Simulation summary

MoIr in P4/mmm, No. 123 by SCAN+rVV10 => mean atomic volume 14.3 Å3/atom; vs measured: MoIr (Pmma): volume 14.64 Å³/atom (diffraction)
RuIr$_{3}$ in P6$_{3}$/mmc, No. 194 by DFT (PBEsol) => mean atomic volume 13.9 Å3/atom
Tl$_{3}$GaS$_{4}$ in I422, No. 97 by MACE-MPA-0 (machine-learned potential) => mean atomic volume 26.0 Å3/atom
Bi$_{2}$S$_{2}$Te in Cm, No. 8 by r2SCAN+D3(BJ) => mean atomic volume 28.7 Å3/atom
BaBi$_{2}$ in I4$_{1}$/amd, No. 141 by r2SCAN meta-GGA => mean atomic volume 36.6 Å3/atom
Ta$_{4}$Re$_{2}$MoIr in Pmmm, No. 47 by DFT-LDA => mean atomic volume 15.7 Å3/atom
Pt$_{7}$Ag$_{6}$ in R$\bar{3}$m, No. 166 by DFT (PBEsol) => mean atomic volume 16.6 Å3/atom
ordered SrHf$_{0.5}$Zr$_{0.5}$O$_{3}$ in P4/m, No. 83 by BLYP => mean atomic volume 14.6 Å3/atom
Ba$_{2}$MoS$_{4}$ in I4/mmm, No. 139 by PET-MAD-S 1.6 (machine-learned potential) => mean atomic volume 24.8 Å3/atom
ordered Cs$_{0.5}$Rb$_{0.5}$NaSe$_{0.25}$S$_{0.75}$ in I4mm, No. 107 by DFT (PBEsol) => mean atomic volume 29.1 Å3/atom
Pt$_{6}$TeSe$_{5}$ in R32, No. 155 by DFT (PBEsol) => mean atomic volume 18.8 Å3/atom
Na3PS4 in Pmn21 by DFT (PBEsol) => mean atomic volume 25.6 Å3/atom; vs measured: Na3PS4 (P-421c): volume 21.44 Å³/atom (300 K, diffraction)
ordered In$_{0.6}$Ga$_{0.4}$P in C2, No. 5 by r2SCAN meta-GGA => mean atomic volume 23.4 Å3/atom
SrYZn$_{2}$Ga$_{2}$ in P$\bar{3}$m1, No. 164 by r2SCAN meta-GGA => mean atomic volume 22.3 Å3/atom
CsIO$_{3}$ in Pmn2$_{1}$, No. 31 by DFT (PBEsol) => mean atomic volume 19.7 Å3/atom; vs measured: CsIO3 (R3m): volume 20.37 Å³/atom (296 K, diffraction)
ScZr$_{2}$Bi in Cmcm, No. 63 by DFT (PBEsol) => mean atomic volume 23.5 Å3/atom
MnFeNiGa in F$\bar{4}$3m, No. 216 by DFT (PBEsol) => mean atomic volume 11.4 Å3/atom
GaAl$_{2}$P$_{3}$ in C222$_{1}$, No. 20 by r2SCAN meta-GGA => mean atomic volume 20.5 Å3/atom
Fe$_{5}$O$_{8}$ in C2/m, No. 12 by DFT (PBEsol) => mean atomic volume 9.4 Å3/atom
VCuAu in Ama2 by PET-OMat-S (machine-learned potential) => mean atomic volume 14.5 Å3/atom
Cs2ThI6 in P-3m1 by PET-MAD-S 1.6+D3(BJ) (machine-learned potential) => mean atomic volume 47.0 Å3/atom
SrB$_{2}$C$_{2}$ in I4/mcm, No. 140 by HSE06 hybrid DFT => mean atomic volume 11.8 Å3/atom
Ti$_{3}$Pt$_{2}$NiSi$_{3}$ in Imm2, No. 44 by SevenNet-l3i5+D3(BJ) (machine-learned potential) => mean atomic volume 15.6 Å3/atom
Y3Fe2B2N3 in I4/mmm by PET-OMat-S (machine-learned potential) => mean atomic volume 12.2 Å3/atom
ScAuSn in P6$_{3}$mc, No. 186 by r2SCAN+D3(BJ)-ATM => mean atomic volume 21.2 Å3/atom; vs measured: ScAuSn (F-43m): volume 22.04 Å³/atom (diffraction)
Cu$_{2}$ZnAl$_{2}$ in Pmmn, No. 59 by r2SCAN meta-GGA => mean atomic volume 14.4 Å3/atom
Fr2WBr6 in Fm-3m by r2SCAN+rVV10 => mean atomic volume 34.0 Å3/atom
Co$_{3}$BSn in Pm$\bar{3}$m, No. 221 by DFT (PBEsol) => mean atomic volume 11.1 Å3/atom
Pt3Ni in Pmmm by DFT (PBEsol) => mean atomic volume 14.0 Å3/atom
MoAlN$_{2}$ in P3m1, No. 156 by r2SCAN meta-GGA => mean atomic volume 11.1 Å3/atom
TbPtP in P$\bar{6}$m2, No. 187 by DFT (PBEsol) => mean atomic volume 18.5 Å3/atom
TaCo in P6$_{3}$/mmc, No. 194 by r2SCAN meta-GGA => mean atomic volume 13.8 Å3/atom